First-principles data

Formula  Symmetry  System  Functional  Remark  Result  measured
HfFePt₂  P4/mmm, #123  -  r2SCAN  -  lattice constant a 3.952 Å; lattice constant c 3.953 Å; density 16.80 g/cm³; mean distance to the nearest neighbour 2.794 Å; mean distance from Fe to its 12 nearest neighbours 2.795 Å  -
Nb₂CuCS₂  P3m1, #156  -0.5% isotropic strain within the (112̄0) plane  r2SCAN  -  lattice constant a 3.352 Å; lattice constant c 8.959 Å; density 6.172 g/cm³; mean distance to the nearest neighbour 2.219 Å; shortest distance from Cu to its first shell of neighbours 2.172 Å; longest distance from Cu to its first shell of neighbours 2.296 Å  -
Sc₂Ni₂Si  Immm, #71  -  r2SCAN  -  lattice constant a 3.909 Å; lattice constant b 4.971 Å; lattice constant c 7.856 Å; density 5.120 g/cm³; mean distance to the nearest neighbour 2.483 Å  -
Ti₂GaN  R3̄m, #166  -  r2SCAN  -  lattice constant a 2.992 Å; lattice constant c 20.01 Å; density 5.763 g/cm³; mean distance to the nearest neighbour 2.254 Å  Ti2GaN (hexagonal, P63/mmc): density = 5.75 g/cm³ (from lattice parameters)
hexagonal close-packed Zr  -  -  r2SCAN  -  lattice constant a 3.247 Å; lattice constant c 5.152 Å; density 6.442 g/cm³; mean distance to the nearest neighbour 3.186 Å; mean distance from Zr to its 12 nearest neighbours 3.216 Å  a = 3.23, c = 5.133 Å (hcp, 298 K), density = 6.51 g/cm³ (hcp, 293 K)
BaRh₂Zn  C2/m, #12  -  r2SCAN  -  lattice constant a 7.707 Å; lattice constant b 4.450 Å; lattice constant c 6.056 Å; density 7.213 g/cm³; mean distance to the nearest neighbour 2.657 Å; mean distance from Zn to its 6 nearest neighbours 2.574 Å  -
Rb₂HOBr  P2₁/m, #11  -0.5% [001] uniaxial strain  r2SCAN  -  lattice constant a 6.963 Å; lattice constant b 4.484 Å; lattice constant c 8.882 Å; density 3.375 g/cm³; mean distance to the nearest neighbour 2.142 Å; shortest distance from Br to its first shell of neighbours 3.186 Å  Rb2HOBr (P21/m): a = 6.918, b = 4.483, c = 8.85 Å (single crystal, single-crystal X-ray diffraction, on the paper's own axes)
rhombohedral Bi₂Te₃  R3̄m, #166  -1.2% [11̄00] uniaxial strain  r²SCAN+D3(BJ)  -  lattice constant a 4.357 Å; lattice constant c 31.53 Å; density 7.637 g/cm³; mean distance to the nearest neighbour 3.089 Å; shortest distance from Bi to its first shell of neighbours 3.050 Å; longest distance from Bi to its first shell of neighbours 3.252 Å  unstrained Bi2Te3 (R-3m): a = 4.383, c = 30.487 Å (293 K, maximum-melting composition, slightly Bi-rich); unstrained Bi2Te3 (trigonal, R-3m): density = 7.86 g/cm³
NbPt₂  Immm, #71  +0.8% isotropic strain within the (001) plane  r2SCAN  -  lattice constant a 2.829 Å; lattice constant b 4.002 Å; lattice constant c 8.466 Å; density 16.74 g/cm³; mean distance to the nearest neighbour 2.800 Å; shortest distance from Nb to its first shell of neighbours 2.820 Å  NbPt2 (Immm): a = 2.801, b = 3.951, c = 8.459 Å (diffraction, on the paper's own axes)
ordered Mg₀.₄Zn₀.₆S₀.₄Se₀.₆  R3m, #160  -  r2SCAN  -  lattice constant a 4.000 Å; lattice constant c 49.21 Å; density 3.987 g/cm³; mean distance to the nearest neighbour 2.423 Å  -
CrPd₄Au  Pmmm, #47  -  r2SCAN  -  lattice constant a 2.840 Å; lattice constant b 3.827 Å; lattice constant c 8.431 Å; density 12.22 g/cm³; mean distance to the nearest neighbour 2.729 Å; mean distance from Cr to its 12 nearest neighbours 2.752 Å  -
ZrVO₄  Pc, #7  -  r2SCAN  -  lattice constant a 4.882 Å; lattice constant b 4.945 Å; lattice constant c 5.358 Å; density 5.322 g/cm³; mean distance to the nearest neighbour 1.893 Å; β of the conventional cell 95.95 °  -
Ga₂AlAs₃  I4̄m2, #119  under 1.5 GPa pressure  r2SCAN  -  lattice constant a 3.989 Å; lattice constant c 16.86 Å; density 4.842 g/cm³; mean distance to the nearest neighbour 2.438 Å; shortest distance from Ga to its first shell of neighbours 2.439 Å; longest distance from Ga to its first shell of neighbours 2.443 Å  -
ZrHfNbN3  P3m1  -1.5% biaxial strain in the (0001) plane  r2SCAN  -  lattice constant a 3.146 Å; lattice constant c 7.889 Å; density 9.937 g/cm³; mean distance to the nearest neighbour 2.221 Å; shortest distance from Nb to its first shell of neighbours 2.218 Å; longest distance from Nb to its first shell of neighbours 2.255 Å  -
ordered Ga₀.₄Al₀.₆N  Imm2, #44  -  r2SCAN  -  lattice constant a 3.129 Å; lattice constant b 15.64 Å; lattice constant c 4.416 Å; density 4.463 g/cm³; mean distance to the nearest neighbour 1.899 Å; shortest distance from N to its first shell of neighbours 1.884 Å  -
ordered CdS₀.₂₅Se₀.₅Te₀.₂₅  P4̄m2, #115  under 2 GPa pressure  HSE06  -  lattice constant a 4.335 Å; lattice constant c 12.11 Å; density 5.597 g/cm³; mean distance to the nearest neighbour 2.618 Å; shortest distance from Se to its first shell of neighbours 2.631 Å; longest distance from Se to its first shell of neighbours 2.635 Å  -
LaTaPO  P4/nmm, #129  -  PBEsol  -  lattice constant a 3.979 Å; lattice constant c 9.180 Å; density 8.383 g/cm³; mean distance to the nearest neighbour 2.453 Å  -
Li₂TiN₂  P3̄m1, #164  -  r2SCAN  -  lattice constant a 3.065 Å; lattice constant c 5.373 Å; density 3.411 g/cm³; mean distance to the nearest neighbour 1.991 Å; mean distance from Ti to its 6 nearest neighbours 2.104 Å  -
PtCoO₂  R3̄m, #166  -  r2SCAN  -  lattice constant a 2.825 Å; lattice constant c 17.85 Å; density 11.55 g/cm³; mean distance to the nearest neighbour 1.924 Å; shortest distance from Co to its first shell of neighbours 1.898 Å; longest distance from Co to its first shell of neighbours 1.898 Å  a = 2.82, c = 17.8 Å (delafossite)
KNa2LaI6  R3  +1% biaxial strain in the (0001) plane  r2SCAN  -  lattice constant a 8.279 Å; lattice constant c 22.25 Å; density 3.716 g/cm³; mean distance to the nearest neighbour 3.225 Å; shortest distance from Na to its first shell of neighbours 3.193 Å; longest distance from Na to its first shell of neighbours 3.318 Å  -
In3AlP3As  Amm2  -  r2SCAN  -  lattice constant a 4.140 Å; lattice constant b 8.256 Å; lattice constant c 11.69 Å; density 4.482 g/cm³; mean distance to the nearest neighbour 2.472 Å; shortest distance from Al to its first shell of neighbours 2.392 Å  -
AlB₃As₄  R3m, #160  under 10 GPa pressure  r2SCAN  -  lattice constant a 3.428 Å; lattice constant c 34.59 Å; density 5.083 g/cm³; mean distance to the nearest neighbour 2.066 Å; shortest distance from As to its first shell of neighbours 2.026 Å; longest distance from As to its first shell of neighbours 2.266 Å  -
PbZn3SSe3  Pmm2  -  r2SCAN  -  lattice constant a 4.036 Å; lattice constant b 8.882 Å; lattice constant c 5.626 Å; density 5.535 g/cm³; mean distance to the nearest neighbour 2.491 Å  -
Ba₂Mg₂Al  C2/m, #12  -  r2SCAN  -  lattice constant a 7.978 Å; lattice constant b 11.40 Å; lattice constant c 5.047 Å; density 3.269 g/cm³; mean distance to the nearest neighbour 3.238 Å; mean distance from Mg to its 3 nearest neighbours 2.952 Å  -
Nb2V3Al  R-3m  -1.2% biaxial strain in the (11-20) plane  r2SCAN  -  lattice constant a 4.879 Å; lattice constant c 12.97 Å; density 6.728 g/cm³; mean distance to the nearest neighbour 2.601 Å; shortest distance from Nb to its first shell of neighbours 2.856 Å; longest distance from Nb to its first shell of neighbours 3.261 Å  -
SnIrF6  R-3  -  PBEsol  doubtful  lattice constant a 5.278 Å; mean distance from the Sn site to its 6 nearest neighbours 2.317 Å  -
BaPb₃S₄  Cmmm, #65  -1.6% [010] uniaxial strain  r2SCAN  -  lattice constant a 8.633 Å; lattice constant b 11.97 Å; lattice constant c 4.318 Å; density 6.600 g/cm³; mean distance to the nearest neighbour 2.981 Å; shortest distance from Pb to its first shell of neighbours 2.941 Å  -
MgB2GeN4  I-42m  at 16 GPa  r2SCAN  -  lattice constant a 3.929 Å; lattice constant c 8.285 Å; density 4.534 g/cm³; mean distance to the nearest neighbour 1.679 Å; shortest distance from B to its first shell of neighbours 1.617 Å; longest distance from B to its first shell of neighbours 1.617 Å  -
InGeSbSe₄  R3m, #160  -  r²SCAN+rVV10  -  lattice constant a 3.974 Å; lattice constant c 38.82 Å; density 5.864 g/cm³; mean distance to the nearest neighbour 2.716 Å; shortest distance from In to its first shell of neighbours 2.685 Å; longest distance from In to its first shell of neighbours 2.865 Å  -
Ag₂CuSiTe₄  I4̄2m, #121  +3% [001] uniaxial strain  r2SCAN  -  lattice constant a 5.861 Å; lattice constant c 13.42 Å; density 5.892 g/cm³; mean distance to the nearest neighbour 2.613 Å; shortest distance from Si to its first shell of neighbours 2.556 Å; longest distance from Si to its first shell of neighbours 2.556 Å  -
ordered Ga₀.₅Al₀.₅Se₀.₅S₀.₅  P3m1, #156  -2% isotropic strain within the (0001) plane  r²SCAN+D3(BJ)  -  lattice constant a 3.594 Å; lattice constant c 8.031 Å; density 3.840 g/cm³; mean distance to the nearest neighbour 2.363 Å; shortest distance from Se to its first shell of neighbours 2.419 Å; longest distance from Se to its first shell of neighbours 2.419 Å  -
K₂AgAuTe₂  P6̄m2, #187  -  r2SCAN  -  lattice constant a 4.748 Å; lattice constant c 9.709 Å; density 5.591 g/cm³; mean distance to the nearest neighbour 3.048 Å  -